First-principles data

compound	symmetry	system	method	calculated VBM–CBM gap [eV]	observed
Ba5Cr5O14	P-3m1	-	HSE06	1.93	-
chalcopyrite MgSnAs2	I-42d	-	HSE06 with spin-orbit coupling	1.22	-
GaAl2N3	Cmc2_1	-	DD-RSH-CAM with spin-orbit coupling	5.50	GaAl2N3 (alloy, P63mc): band gap 4.87 eV (film, optical transmittance and reflectance)
HgZn2Te2Se	Cmc2_1	-	G0W0 with spin-orbit coupling	1.37	-
Ba3Ti2O7	Fmm2	-	an optimally tuned hybrid with spin-orbit coupling	4.27	-
RbInBr2	R-3m	-	HSE06	3.36	-
Ag2ZnSiTe4	I-4	-	G0W0 with spin-orbit coupling	1.51	-
ordered ZnTe0.2Se0.8	I-4m2	-	HSE06	1.99	-
MnCoAl2	Fm-3m	no spin	r2SCAN	0.00	-
Y(CO3)2	I-42d	-	r2SCAN	0.00	-
As4Se4	P2_1/c	-	HSE06+D3	1.50	As4Se4 (amorphous): optical gap 1.55 eV (298 K, glass; edge at 15% transmission, 0.178 cm thick (absorption about 8 cm-1), optical transmission)
Cd4Se3S	Pmn21	-	HSE06	1.72	-